Relaxed structures from a DFT study of Ir on Ge's site in GeO2 (P3121)

They can include metastable forms and reference structures, such as a clean host or a free molecule. Learned potentials proposed many of the starting structures, and made any amorphous part.

A periodic cell (Ge23IrO48, charge -1), relaxed in r2SCAN with forces of up to 0.31 eV/Å left:
72
Lattice="-4.9875 -8.6387 0 -9.9751 0 0 0 0 -11.3487" pbc="T T T"
Ge -1.278 -2.034 -11.328
O -4.42 -4.332 -11.078
Ge -6.375 -1.575 -11.094
O -9.239 -4.674 -10.858
O -1.815 -0.417 -10.889
O -11.937 -8.599 -10.669
O -4.056 -6.685 -9.989
O -8.765 -7.285 -9.934
O -11.339 -3.09 -9.909
O -6.371 -2.783 -9.78
Ge -7.738 -8.628 -9.467
Ge -5.291 -4.146 -9.534
Ge -10.213 -4.362 -9.399
Ir -13.018 -8.024 -9.063
O -6.344 -5.469 -8.976
O -11.118 -5.793 -8.924
O -8.588 -1.259 -8.943
O -3.753 -1.312 -8.911
O -6.592 -8.243 -8.182
O -4.175 -3.954 -8.162
O -9.16 -3.892 -8.076
O -6.483 -0.049 -7.821
Ge -5.983 -6.661 -7.73
Ge -10.961 -7.011 -7.604
Ge -3.539 -2.424 -7.559
Ge -8.439 -2.349 -7.593
O -4.254 -7.023 -7.317
O -9.239 -7.019 -7.125
O -1.863 -2.686 -7.091
O -6.874 -2.834 -6.93
O -11.782 -6.183 -6.221
O -6.721 -6.161 -6.2
O -9.325 -1.69 -6.173
O -4.339 -1.794 -6.115
Ge -13.46 -6.378 -5.783
Ge -8.418 -6.357 -5.721
Ge -10.979 -2.016 -5.695
Ge -6.031 -1.976 -5.652
O -9.029 -4.783 -5.199
O -4.17 -4.837 -5.239
O -1.753 -0.518 -5.152
O -6.595 -0.426 -5.041
O -13.791 -7.461 -4.428
O -8.69 -7.382 -4.306
O -11.145 -3.112 -4.322
O -6.206 -3.047 -4.252
Ge -5.209 -4.426 -3.85
Ge -10.096 -4.437 -3.841
Ge -7.751 -0.076 -3.761
Ge -2.779 -0.142 -3.766
O -11.181 -5.752 -3.399
O -6.32 -5.725 -3.406
O -8.792 -1.411 -3.291
O -3.923 -1.351 -3.215
O -6.74 -8.352 -2.384
O -9.164 -4.036 -2.384
O -4.337 -3.981 -2.376
O -11.887 -8.226 -2.292
Ge -6.173 -6.744 -1.97
Ge -11.171 -6.671 -1.888
Ge -8.654 -2.431 -1.845
Ge -3.921 -2.367 -1.745
O -4.474 -6.827 -1.517
O -9.52 -6.969 -1.357
O -2.235 -2.666 -1.305
O -7.037 -2.446 -1.181
O -6.986 -6.037 -0.571
O -12.015 -5.75 -0.64
O -9.618 -1.773 -0.539
O -4.7 -1.481 -0.428
Ge -3.739 -5.919 -0.187
Ge -8.642 -6.247 -0.008

A periodic cell (Ge23IrO48, charge -1, atomic moments summing to 1.9 μB), relaxed in r2SCAN with forces of up to 0.27 eV/Å left:
72
Lattice="-4.9875 -8.6387 0 -9.9751 0 0 0 0 -11.3487" pbc="T T T"
Ge -11.09 -1.998 -11.319
O -6.321 -0.072 -10.969
O -1.759 -0.422 -10.881
O -4.242 -4.817 -10.81
O -9.272 -4.728 -10.845
O -14.084 -7.791 -10.426
O -6.242 -2.907 -10.001
O -8.733 -7.312 -9.939
O -11.341 -3.07 -9.936
Ge -5.275 -4.288 -9.49
Ir -7.608 -0.021 -9.453
Ge -2.713 -0.01 -9.458
Ge -10.264 -4.373 -9.42
O -6.353 -5.589 -8.974
O -3.738 -1.354 -8.981
O -11.241 -5.747 -8.911
O -9.104 -0.863 -8.466
O -4.284 -3.933 -8.064
O -9.224 -3.845 -8.104
O -6.758 -8.235 -8.028
O -11.297 -8.591 -7.947
Ge -10.985 -6.894 -7.568
Ge -6.109 -6.662 -7.589
Ge -3.612 -2.389 -7.563
Ge -8.692 -2.265 -7.501
O -4.407 -6.839 -7.185
O -9.285 -6.859 -7.098
O -7.005 -2.637 -7.082
O -1.954 -2.659 -7.027
O -11.855 -6.188 -6.181
O -4.446 -1.688 -6.172
O -6.859 -6.004 -6.124
O -9.427 -1.886 -5.927
Ge -13.551 -6.28 -5.735
Ge -6.139 -1.911 -5.735
Ge -8.545 -6.21 -5.648
Ge -1.159 -2.008 -5.586
O -4.158 -4.699 -5.208
O -6.79 -0.378 -5.172
O -1.772 -0.412 -5.168
O -9.225 -4.676 -5.135
O -13.851 -7.358 -4.363
O -8.795 -7.307 -4.283
O -6.258 -2.975 -4.324
O -11.356 -3.073 -4.193
Ge -5.225 -4.313 -3.85
Ge -7.811 -0.007 -3.782
Ge -2.783 -0.004 -3.784
Ge -10.217 -4.335 -3.712
O -6.358 -5.577 -3.365
O -3.799 -1.345 -3.287
O -11.247 -5.675 -3.239
O -8.858 -1.296 -3.196
O -11.775 -8.274 -2.395
O -6.762 -8.236 -2.398
O -9.144 -3.955 -2.358
O -4.228 -3.974 -2.43
Ge -6.142 -6.645 -1.973
Ge -3.547 -2.44 -1.921
Ge -11.125 -6.742 -1.831
Ge -8.557 -2.377 -1.828
O -4.437 -6.784 -1.627
O -9.431 -6.966 -1.397
O -1.863 -2.651 -1.438
O -6.861 -2.477 -1.384
O -11.988 -6.024 -0.477
O -6.942 -5.999 -0.532
O -4.292 -1.787 -0.474
O -9.386 -1.825 -0.372
Ge -3.699 -6.397 -0.056
Ge -8.601 -6.27 -0.002
Ge -5.99 -1.764 0

A periodic cell (Ge23IrO48, charge +1), relaxed in r2SCAN with forces of up to 0.34 eV/Å left:
72
Lattice="-4.9875 -8.6387 0 -9.9751 0 0 0 0 -11.3487" pbc="T T T"
Ge -13.536 -6.372 -11.33
O -6.777 -0.421 -11.007
O -9.256 -4.705 -10.9
O -1.741 -0.34 -10.852
O -4.184 -4.814 -10.787
O -13.818 -7.6 -10.042
O -8.805 -7.313 -9.956
O -6.257 -3 -10
O -11.287 -2.958 -9.945
Ge -5.247 -4.359 -9.457
Ge -10.275 -4.325 -9.521
Ge -7.742 -8.625 -9.446
Ir -7.535 -0.192 -9.326
O -6.302 -5.675 -8.965
O -11.324 -5.636 -8.957
O -3.811 -1.317 -8.978
O -9.037 -1.072 -8.668
O -9.244 -3.965 -8.118
O -11.43 -8.264 -7.998
O -6.768 -8.267 -8.015
O -4.29 -3.939 -8.038
Ge -6.085 -6.715 -7.55
Ge -3.638 -2.374 -7.572
Ge -11.005 -6.552 -7.491
Ge -8.718 -2.43 -7.471
O -6.985 -2.488 -7.17
O -4.389 -6.917 -7.098
O -9.338 -6.832 -7.068
O -1.971 -2.617 -7.057
O -4.477 -1.671 -6.184
O -11.902 -5.998 -6.102
O -6.857 -5.983 -6.131
O -9.48 -1.797 -6.031
Ge -3.624 -6.231 -5.656
Ge -6.148 -1.916 -5.701
Ge -8.529 -6.185 -5.626
Ge -1.212 -1.947 -5.609
O -4.236 -4.653 -5.19
O -9.249 -4.641 -5.186
O -6.813 -0.361 -5.213
O -1.773 -0.344 -5.168
O -13.798 -7.289 -4.261
O -8.786 -7.255 -4.252
O -6.354 -3.015 -4.339
O -11.38 -3.027 -4.228
Ge -12.766 -8.631 -3.775
Ge -7.75 -8.589 -3.758
Ge -10.268 -4.315 -3.769
Ge -5.27 -4.299 -3.801
O -11.29 -5.657 -3.27
O -6.287 -5.641 -3.291
O -8.84 -1.296 -3.252
O -3.802 -1.297 -3.308
O -11.703 -8.299 -2.404
O -6.731 -8.255 -2.361
O -9.236 -3.956 -2.385
O -4.262 -3.925 -2.396
Ge -11.062 -6.739 -1.898
Ge -6.081 -6.689 -1.883
Ge -8.614 -2.391 -1.89
Ge -3.547 -2.385 -1.948
O -6.913 -2.652 -1.485
O -9.384 -6.979 -1.423
O -4.405 -6.954 -1.416
O -1.882 -2.606 -1.427
O -6.905 -5.998 -0.477
O -4.365 -1.726 -0.513
O -11.859 -6.114 -0.44
O -9.374 -1.75 -0.423
Ge -6.034 -2.029 -0.107
Ge -8.582 -6.268 -0.017
Ge -1.107 -1.901 -0.003

A periodic cell (Ge23IrO48, charge +3), relaxed in r2SCAN with forces of up to 0.28 eV/Å left:
72
Lattice="-4.9875 -8.6387 0 -9.9751 0 0 0 0 -11.3487" pbc="T T T"
Ge -10.914 -1.873 -11.285
O -6.525 -0.49 -10.969
O -9.195 -4.692 -10.838
O -4.241 -4.736 -10.785
O -1.591 -0.32 -10.804
O -8.837 -7.401 -10.045
O -6.238 -2.971 -9.987
O -13.456 -7.294 -9.943
O -11.111 -2.914 -9.873
Ir -7.827 -0.379 -9.733
Ge -10.235 -4.383 -9.459
Ge -2.785 -0.058 -9.51
Ge -5.318 -4.398 -9.408
O -11.393 -5.673 -9.103
O -3.798 -1.444 -9.101
O -6.372 -5.737 -9.024
O -9.023 -1.282 -8.941
O -11.764 -8.442 -8.311
O -6.884 -8.322 -8.028
O -9.234 -4.253 -8.003
O -4.364 -3.991 -7.998
Ge -11.307 -6.732 -7.707
Ge -6.27 -6.745 -7.563
Ge -3.719 -2.397 -7.61
O -9.67 -7.047 -7.125
O -4.61 -6.952 -7.04
O -2.088 -2.658 -7.007
O -7.087 -2.855 -6.83
Ge -8.77 -3.282 -6.649
O -12.078 -6.075 -6.289
O -7.181 -5.947 -6.274
O -4.587 -1.567 -6.318
O -9.583 -1.817 -6.15
Ge -8.816 -6.317 -5.775
Ge -3.759 -6.202 -5.69
Ge -1.316 -1.834 -5.662
Ge -6.152 -1.916 -5.623
O -9.276 -4.549 -5.304
O -6.887 -0.351 -5.279
O -4.285 -4.595 -5.211
O -1.828 -0.21 -5.247
O -8.926 -7.218 -4.278
O -13.81 -7.203 -4.235
O -11.363 -2.858 -4.205
O -6.203 -2.854 -4.133
Ge -12.754 -8.54 -3.813
Ge -7.79 -8.497 -3.805
Ge -5.159 -4.217 -3.721
Ge -10.242 -4.109 -3.728
O -11.171 -5.543 -3.376
O -3.696 -1.306 -3.344
O -6.218 -5.536 -3.247
O -8.771 -1.22 -3.2
O -11.66 -8.193 -2.462
O -6.783 -8.174 -2.406
O -4.033 -3.92 -2.374
O -9.133 -3.826 -2.395
Ge -11.004 -6.634 -1.991
Ge -3.305 -2.358 -1.989
Ge -6.098 -6.644 -1.89
Ge -8.447 -2.288 -1.851
O -9.35 -6.867 -1.468
O -6.767 -2.663 -1.476
O -4.442 -7.027 -1.374
O -1.634 -2.541 -1.423
O -11.877 -5.978 -0.579
O -6.879 -5.971 -0.458
O -4.151 -1.741 -0.529
O -9.144 -1.601 -0.298
Ge -13.545 -6.194 -0.119
Ge -5.783 -2.157 -0.135
Ge -8.558 -6.251 -0.012

A periodic cell (Ge23IrO48, charge -3), relaxed in r2SCAN with forces of up to 0.15 eV/Å left:
72
Lattice="-4.9875 -8.6387 0 -9.9751 0 0 0 0 -11.3487" pbc="T T T"
Ge -13.529 -6.38 -11.232
Ge -6.222 -1.752 -11.228
O -4.269 -4.764 -10.922
O -9.209 -4.562 -10.884
O -1.823 -0.263 -10.928
O -6.739 -0.153 -10.763
O -8.789 -7.208 -9.979
O -6.228 -2.952 -9.917
O -11.256 -2.857 -9.948
O -13.755 -7.38 -9.848
Ge -7.782 -8.567 -9.49
Ge -5.222 -4.33 -9.519
Ge -10.195 -4.183 -9.426
O -8.673 -1.664 -9.162
O -11.335 -5.441 -9.058
O -6.294 -5.628 -8.979
O -3.791 -1.298 -9.023
Ir -12.456 -8.625 -8.857
O -6.746 -8.252 -8.104
O -4.181 -3.962 -8.139
O -9.213 -4.034 -7.992
Ge -11.238 -6.847 -7.928
Ge -6.129 -6.685 -7.572
Ge -8.392 -2.462 -7.595
Ge -3.631 -2.376 -7.619
O -9.526 -6.97 -7.247
O -7.209 -0.931 -7.23
O -1.97 -2.618 -7.104
O -4.494 -6.948 -7.017
O -6.991 -3.269 -6.747
O -11.875 -6.081 -6.339
O -4.51 -1.714 -6.262
O -7.028 -6.129 -6.174
O -9.4 -1.821 -6.194
Ge -8.755 -6.3 -5.833
Ge -6.233 -1.915 -5.825
Ge -13.491 -6.255 -5.719
Ge -11.056 -1.974 -5.723
O -9.271 -4.732 -5.207
O -4.152 -4.688 -5.194
O -1.735 -0.409 -5.207
O -6.435 -0.37 -4.907
O -8.831 -7.326 -4.372
O -13.682 -7.31 -4.299
O -11.302 -3.009 -4.293
O -6.185 -2.877 -4.249
Ge -7.75 -8.604 -3.841
Ge -10.251 -4.336 -3.813
Ge -5.211 -4.254 -3.843
Ge -12.647 -8.628 -3.746
O -11.275 -5.678 -3.308
O -6.212 -5.619 -3.326
O -8.741 -1.325 -3.339
O -3.784 -1.278 -3.278
O -6.744 -8.19 -2.442
O -9.246 -3.924 -2.409
O -4.231 -3.91 -2.402
O -11.798 -8.235 -2.238
Ge -6.048 -6.657 -1.906
Ge -8.614 -2.351 -1.907
Ge -3.691 -2.328 -1.86
Ge -11.117 -6.668 -1.845
O -4.413 -6.96 -1.364
O -9.417 -6.855 -1.417
O -2.017 -2.562 -1.359
O -6.992 -2.564 -1.282
O -9.506 -1.545 -0.63
O -11.936 -5.888 -0.512
O -6.93 -5.936 -0.545
O -4.545 -1.615 -0.5
Ge -8.598 -6.134 -0.022
Ge -1.137 -1.83 -0.009

A periodic cell (Ge23IrO48, charge -2, atomic moments summing to 0.9 μB), relaxed in r2SCAN with forces of up to 0.52 eV/Å left:
72
Lattice="-4.9875 -8.6387 0 -9.9751 0 0 0 0 -11.3487" pbc="T T T"
Ge -13.556 -6.305 -11.261
Ge -6.164 -1.836 -11.232
O -4.26 -4.713 -10.866
O -9.227 -4.562 -10.887
O -1.839 -0.261 -10.937
O -6.517 -0.208 -10.608
O -13.781 -7.449 -9.967
O -8.81 -7.213 -9.977
O -11.273 -2.843 -9.95
O -6.273 -2.978 -9.88
Ge -7.805 -8.579 -9.501
Ge -5.235 -4.33 -9.455
Ge -10.211 -4.167 -9.438
O -8.744 -1.597 -9.159
O -11.363 -5.413 -9.052
O -6.266 -5.671 -8.969
O -3.821 -1.304 -9.011
Ir -12.495 -8.59 -8.933
O -6.767 -8.286 -8.108
O -4.196 -3.952 -8.083
O -9.203 -3.998 -8.018
Ge -11.239 -6.811 -7.932
Ge -6.138 -6.734 -7.561
Ge -8.412 -2.428 -7.603
Ge -3.605 -2.365 -7.599
O -7.118 -0.896 -7.358
O -9.543 -6.976 -7.26
O -1.943 -2.611 -7.098
O -4.484 -7.013 -7.041
O -7.01 -3.194 -6.728
O -11.904 -6.123 -6.348
O -7.041 -6.127 -6.189
O -9.379 -1.744 -6.213
O -4.478 -1.697 -6.233
Ge -8.767 -6.309 -5.838
Ge -6.179 -1.932 -5.766
Ge -13.518 -6.287 -5.717
Ge -11.032 -1.945 -5.72
O -9.292 -4.737 -5.232
O -4.186 -4.717 -5.22
O -1.722 -0.386 -5.21
O -6.535 -0.367 -4.978
O -8.851 -7.341 -4.385
O -13.706 -7.311 -4.278
O -11.268 -2.985 -4.296
O -6.145 -2.872 -4.208
Ge -7.748 -8.598 -3.845
Ge -10.241 -4.332 -3.816
Ge -5.191 -4.272 -3.83
Ge -7.694 -0.003 -3.737
O -11.291 -5.656 -3.309
O -6.231 -5.604 -3.317
O -8.757 -1.344 -3.324
O -3.779 -1.275 -3.278
O -6.749 -8.183 -2.441
O -9.225 -3.946 -2.411
O -4.187 -3.932 -2.406
O -11.801 -8.241 -2.247
Ge -11.121 -6.665 -1.866
Ge -6.078 -6.644 -1.901
Ge -8.622 -2.37 -1.895
Ge -3.649 -2.343 -1.881
O -9.428 -6.86 -1.421
O -4.434 -6.922 -1.36
O -1.975 -2.56 -1.38
O -6.984 -2.558 -1.286
O -9.477 -1.559 -0.594
O -11.926 -5.929 -0.492
O -6.946 -5.929 -0.531
O -4.504 -1.667 -0.49
Ge -8.618 -6.138 -0.021
Ge -1.132 -1.818 -0.013

A periodic cell (Ge23IrO48, charge -2, atomic moments summing to 2.7 μB), relaxed in r2SCAN with forces of up to 0.48 eV/Å left:
72
Lattice="-4.9875 -8.6387 0 -9.9751 0 0 0 0 -11.3487" pbc="T T T"
Ge -13.566 -6.27 -11.293
Ge -6.096 -1.86 -11.291
O -4.252 -4.677 -10.882
O -9.272 -4.646 -10.895
O -1.772 -0.31 -10.939
O -6.628 -0.306 -10.721
O -13.818 -7.346 -9.961
O -8.795 -7.282 -9.993
O -6.31 -3.014 -9.951
O -11.247 -2.899 -9.949
Ge -7.765 -8.629 -9.521
Ge -5.249 -4.326 -9.471
Ge -10.215 -4.242 -9.429
O -6.296 -5.652 -8.97
O -11.367 -5.463 -8.97
O -3.785 -1.345 -9.022
Ir -12.589 -8.526 -8.922
O -8.99 -1.314 -8.903
O -6.776 -8.284 -8.106
O -9.108 -3.964 -8.107
O -4.23 -3.947 -8.08
Ge -11.345 -6.801 -7.76
O -6.858 -1.165 -7.665
Ge -6.169 -6.723 -7.571
Ge -8.373 -2.407 -7.569
Ge -3.595 -2.377 -7.59
O -9.628 -6.992 -7.197
O -1.926 -2.625 -7.096
O -4.521 -6.947 -7.014
O -7.09 -3.248 -6.564
O -7.08 -6.154 -6.187
O -11.975 -6.023 -6.238
O -9.346 -1.742 -6.172
O -4.448 -1.713 -6.206
Ge -8.794 -6.32 -5.809
Ge -6.168 -1.933 -5.795
Ge -3.636 -6.225 -5.658
Ge -11.013 -1.935 -5.728
O -9.332 -4.744 -5.238
O -4.278 -4.654 -5.196
O -1.713 -0.373 -5.236
O -6.721 -0.335 -5.197
O -8.868 -7.363 -4.367
O -11.264 -2.961 -4.294
O -13.768 -7.285 -4.246
O -6.099 -2.718 -4.144
Ge -7.721 -8.595 -3.857
Ge -12.714 -8.636 -3.809
Ge -10.244 -4.308 -3.806
Ge -5.224 -4.174 -3.778
O -11.301 -5.617 -3.283
O -6.28 -5.503 -3.283
O -8.772 -1.319 -3.299
O -3.72 -1.28 -3.263
O -6.702 -8.153 -2.479
O -11.741 -8.258 -2.374
O -9.182 -3.943 -2.433
O -4.14 -3.927 -2.397
Ge -11.113 -6.69 -1.891
Ge -6.075 -6.606 -1.922
Ge -8.551 -2.379 -1.905
Ge -3.56 -2.351 -1.875
O -9.422 -6.905 -1.44
O -4.424 -6.884 -1.398
O -6.897 -2.6 -1.358
O -1.878 -2.578 -1.402
O -11.909 -5.984 -0.492
O -6.944 -5.964 -0.518
O -9.372 -1.659 -0.519
O -4.406 -1.701 -0.471
Ge -8.618 -6.2 -0.03
Ge -11.033 -1.868 -0.002

A periodic cell (Ge23IrO48, atomic moments summing to 0.9 μB), relaxed in r2SCAN with forces of up to 0.30 eV/Å left:
72
Lattice="-4.9875 -8.6387 0 -9.9751 0 0 0 0 -11.3487" pbc="T T T"
Ge -11.072 -1.967 -11.317
O -6.657 -0.276 -11.122
O -1.734 -0.395 -10.855
O -4.232 -4.761 -10.824
O -9.261 -4.717 -10.845
O -13.938 -7.658 -10.276
O -8.782 -7.332 -9.957
O -6.247 -2.915 -9.996
O -11.324 -3.038 -9.931
Ge -7.713 -8.635 -9.451
Ge -5.263 -4.293 -9.474
Ir -7.511 -0.033 -9.451
Ge -10.26 -4.352 -9.435
O -6.32 -5.611 -8.976
O -3.79 -1.31 -8.961
O -11.257 -5.72 -8.915
O -8.975 -0.972 -8.572
O -9.226 -3.891 -8.084
O -4.273 -3.922 -8.059
O -6.744 -8.236 -8.033
O -11.62 -8.382 -7.803
Ge -6.087 -6.671 -7.578
Ge -3.623 -2.366 -7.557
Ge -11.027 -6.72 -7.47
Ge -8.656 -2.331 -7.482
O -9.333 -6.889 -7.057
O -4.39 -6.852 -7.142
O -6.961 -2.628 -7.073
O -1.955 -2.615 -7.051
O -4.459 -1.659 -6.172
O -11.888 -6.02 -6.104
O -6.864 -5.991 -6.138
O -9.43 -1.843 -5.971
Ge -3.611 -6.237 -5.68
Ge -6.132 -1.917 -5.685
Ge -8.535 -6.209 -5.634
Ge -1.164 -1.969 -5.607
O -9.233 -4.667 -5.164
O -4.223 -4.664 -5.186
O -6.793 -0.373 -5.166
O -1.756 -0.371 -5.171
O -13.842 -7.328 -4.316
O -8.783 -7.287 -4.259
O -6.291 -2.969 -4.277
O -11.37 -3.044 -4.224
Ge -7.755 -8.628 -3.777
Ge -10.256 -4.331 -3.761
Ge -5.254 -4.303 -3.797
Ge -7.809 -0.001 -3.775
O -11.286 -5.669 -3.28
O -6.346 -5.601 -3.324
O -3.782 -1.345 -3.311
O -8.861 -1.296 -3.211
O -11.74 -8.278 -2.41
O -6.755 -8.252 -2.375
O -9.222 -3.972 -2.375
O -4.228 -3.964 -2.397
Ge -11.106 -6.727 -1.879
Ge -6.132 -6.668 -1.933
Ge -8.6 -2.409 -1.866
Ge -3.532 -2.42 -1.935
O -4.432 -6.842 -1.547
O -6.9 -2.644 -1.456
O -9.43 -6.971 -1.399
O -1.863 -2.632 -1.421
O -11.932 -6.029 -0.481
O -6.935 -6.01 -0.501
O -4.341 -1.738 -0.518
O -9.368 -1.808 -0.391
Ge -13.619 -6.326 -0.051
Ge -6.031 -1.927 -0.103
Ge -8.605 -6.268 -0.005

A periodic cell (Ge23IrO48, atomic moments summing to 2.8 μB), relaxed in r2SCAN with forces of up to 0.28 eV/Å left:
72
Lattice="-4.9875 -8.6387 0 -9.9751 0 0 0 0 -11.3487" pbc="T T T"
Ge -8.604 -6.259 -11.342
Ge -11.103 -1.975 -11.322
O -1.742 -0.395 -10.858
O -6.362 -0.134 -10.868
O -4.24 -4.786 -10.803
O -9.271 -4.711 -10.845
O -13.992 -7.778 -10.514
O -6.258 -2.91 -9.983
O -8.755 -7.304 -9.933
O -11.333 -3.034 -9.922
Ge -5.284 -4.289 -9.468
Ir -7.675 -0.009 -9.45
Ge -2.732 -0.001 -9.452
Ge -10.274 -4.356 -9.434
O -6.34 -5.613 -8.981
O -3.762 -1.343 -8.979
O -11.255 -5.73 -8.922
O -9.002 -0.86 -8.371
O -9.226 -3.859 -8.102
O -4.283 -3.932 -8.056
O -11.337 -8.518 -8.042
O -6.741 -8.244 -8.038
Ge -10.991 -6.835 -7.554
Ge -6.119 -6.666 -7.575
Ge -3.616 -2.381 -7.564
Ge -8.684 -2.334 -7.42
O -4.413 -6.845 -7.174
O -9.303 -6.884 -7.081
O -6.983 -2.625 -7.059
O -1.955 -2.639 -7.034
O -11.872 -6.165 -6.174
O -4.447 -1.674 -6.172
O -6.878 -5.99 -6.129
O -9.45 -1.876 -5.903
Ge -13.569 -6.269 -5.72
Ge -6.12 -1.919 -5.688
Ge -8.557 -6.207 -5.637
Ge -1.194 -1.988 -5.577
O -9.239 -4.662 -5.157
O -4.183 -4.69 -5.197
O -6.794 -0.376 -5.18
O -1.788 -0.386 -5.167
O -13.843 -7.347 -4.348
O -8.812 -7.291 -4.265
O -6.267 -2.975 -4.284
O -11.38 -3.057 -4.189
Ge -7.79 -8.634 -3.778
Ge -5.235 -4.321 -3.824
Ge -7.805 0 -3.777
Ge -10.229 -4.314 -3.732
O -6.378 -5.583 -3.362
O -11.259 -5.66 -3.268
O -3.814 -1.348 -3.299
O -8.855 -1.288 -3.196
O -11.77 -8.266 -2.382
O -6.785 -8.246 -2.383
O -4.242 -3.974 -2.401
O -9.172 -3.948 -2.361
Ge -6.176 -6.65 -1.973
Ge -11.106 -6.721 -1.869
Ge -3.559 -2.428 -1.925
Ge -8.579 -2.374 -1.831
O -4.459 -6.781 -1.641
O -9.431 -6.962 -1.389
O -1.882 -2.645 -1.426
O -6.881 -2.49 -1.383
O -11.967 -6.028 -0.49
O -6.941 -5.996 -0.518
O -4.312 -1.747 -0.485
O -9.394 -1.806 -0.37
Ge -3.693 -6.314 -0.127
Ge -5.998 -1.813 -0.007

A periodic cell (Ge23IrO48, charge +2, atomic moments summing to 0.9 μB), relaxed in r2SCAN with forces of up to 0.20 eV/Å left:
72
Lattice="-4.9875 -8.6387 0 -9.9751 0 0 0 0 -11.3487" pbc="T T T"
O -6.848 -0.41 -11.024
O -9.195 -4.683 -10.884
O -4.179 -4.758 -10.841
O -1.664 -0.356 -10.826
O -8.804 -7.34 -10.003
O -6.243 -2.953 -9.986
O -11.241 -2.987 -9.937
O -13.417 -7.248 -9.839
Ge -10.24 -4.359 -9.51
Ge -5.262 -4.361 -9.502
Ge -2.769 -0.019 -9.485
Ir -7.769 -0.326 -9.401
O -11.314 -5.693 -9.065
O -6.286 -5.715 -9.051
O -3.829 -1.357 -9.051
O -9.068 -1.343 -8.963
O -11.652 -8.366 -8.058
O -9.211 -4.188 -8.074
O -4.326 -3.975 -8.059
O -6.816 -8.279 -8.031
Ge -11.168 -6.652 -7.607
Ge -6.147 -6.711 -7.599
Ge -3.704 -2.392 -7.625
O -9.53 -6.995 -7.062
O -2.05 -2.611 -7.067
O -4.498 -6.968 -7.045
O -7.082 -2.79 -6.88
Ge -8.762 -3.225 -6.712
O -7.02 -5.912 -6.271
O -4.544 -1.635 -6.267
O -11.994 -5.962 -6.231
O -9.575 -1.796 -6.129
Ge -8.642 -6.277 -5.733
Ge -3.684 -6.196 -5.678
Ge -1.316 -1.836 -5.674
Ge -6.141 -1.928 -5.621
O -9.218 -4.537 -5.352
O -4.304 -4.619 -5.219
O -6.824 -0.351 -5.247
O -1.835 -0.233 -5.206
O -11.406 -2.938 -4.281
O -13.762 -7.211 -4.239
O -8.8 -7.156 -4.231
O -6.282 -2.932 -4.178
Ge -12.735 -8.568 -3.797
Ge -10.277 -4.185 -3.814
Ge -7.766 -8.515 -3.74
Ge -5.228 -4.279 -3.747
O -11.16 -5.64 -3.439
O -6.213 -5.649 -3.26
O -8.787 -1.253 -3.275
O -3.779 -1.263 -3.327
O -11.642 -8.227 -2.452
O -9.165 -3.897 -2.499
O -6.723 -8.237 -2.357
O -4.157 -3.919 -2.389
Ge -10.985 -6.661 -1.996
Ge -8.557 -2.343 -1.911
Ge -3.522 -2.34 -1.95
Ge -6.037 -6.695 -1.848
O -9.33 -6.911 -1.466
O -6.879 -2.654 -1.471
O -1.856 -2.585 -1.44
O -4.39 -7.063 -1.323
O -11.832 -5.939 -0.614
O -6.864 -5.981 -0.463
O -4.356 -1.656 -0.532
O -9.349 -1.744 -0.447
Ge -6.013 -1.993 -0.103
Ge -13.454 -6.275 -0.043
Ge -8.547 -6.249 -0.023
Ge -11.049 -1.93 0.001

A periodic cell (Ge23IrO48, charge +3), relaxed in HSE06 with forces of up to 0.21 eV/Å left:
72
Lattice="-4.9875 -8.6387 0 -9.9751 0 0 0 0 -11.3487" pbc="T T T"
Ge -11.008 -1.924 -11.315
O -6.596 -0.469 -10.872
O -9.185 -4.734 -10.831
O -4.228 -4.692 -10.821
O -1.64 -0.389 -10.79
O -8.796 -7.401 -10.049
O -6.246 -3.006 -10.011
O -13.384 -7.145 -9.94
O -11.124 -2.967 -9.923
Ir -7.767 -0.17 -9.605
Ge -10.185 -4.347 -9.475
Ge -2.765 -0.037 -9.496
Ge -5.263 -4.361 -9.438
O -6.252 -5.711 -9.023
O -11.287 -5.634 -9.035
O -3.778 -1.373 -9.042
O -9.057 -0.998 -8.972
O -11.738 -8.295 -8.207
O -6.844 -8.25 -8.067
O -9.186 -4.144 -8.059
O -4.326 -3.928 -8.058
Ge -6.191 -6.718 -7.596
Ge -11.205 -6.598 -7.615
Ge -3.713 -2.363 -7.607
O -9.615 -6.982 -7.053
O -4.569 -6.957 -7.035
O -2.105 -2.615 -7.01
O -7.09 -2.892 -6.745
Ge -8.75 -3.309 -6.632
O -12.072 -6.037 -6.255
O -7.101 -5.964 -6.303
O -4.624 -1.605 -6.337
O -9.59 -1.887 -6.14
Ge -8.682 -6.343 -5.741
Ge -3.734 -6.246 -5.68
Ge -1.298 -1.889 -5.666
Ge -6.139 -1.957 -5.59
O -9.226 -4.601 -5.324
O -4.3 -4.684 -5.19
O -6.86 -0.419 -5.224
O -1.801 -0.304 -5.197
O -13.766 -7.265 -4.273
O -8.784 -7.239 -4.278
O -11.37 -2.97 -4.278
O -6.12 -2.883 -4.123
Ge -12.744 -8.586 -3.805
Ge -7.732 -8.553 -3.777
Ge -10.267 -4.19 -3.784
Ge -5.159 -4.274 -3.731
O -11.114 -5.64 -3.424
O -3.696 -1.285 -3.302
O -6.209 -5.557 -3.224
O -8.778 -1.236 -3.233
O -11.701 -8.19 -2.455
O -9.19 -3.848 -2.483
O -6.737 -8.182 -2.412
O -4.07 -3.928 -2.398
Ge -11.015 -6.664 -2.007
Ge -3.437 -2.364 -1.968
Ge -6.115 -6.656 -1.885
Ge -8.585 -2.319 -1.901
O -6.92 -2.621 -1.463
O -9.406 -6.892 -1.427
O -1.81 -2.559 -1.393
O -4.479 -6.979 -1.336
O -11.901 -5.953 -0.655
O -4.34 -1.755 -0.572
O -6.935 -6.01 -0.495
O -9.319 -1.707 -0.426
Ge -3.565 -6.114 -0.174
Ge -5.929 -2.191 -0.15
Ge -8.581 -6.277 -0.016
